Simulation summary

At the HSE06 level, a Lu atom occupying a Hf lattice site (site 2 of 2) in trihafnium tetranitride (space group C2/m, No. 12) (1 in 12) shows a theoretical largest spacing between adjacent energy levels near the Fermi level of 1.624 eV, a theoretical E_gap (HOMO-LUMO) of 0.000 eV and a maximum local spin moment of 0.110 μ_B. As measured, undoped Hf3N4 (I-43d) has a band gap of 1.8 eV (at an unstated temperature, by x-ray absorption and emission).
According to HSE03, the (101̄0) face of CaMgAl (space group P6̄2m, No. 189) (13.5 Å film) has an E_vac − EF of 3.10 eV.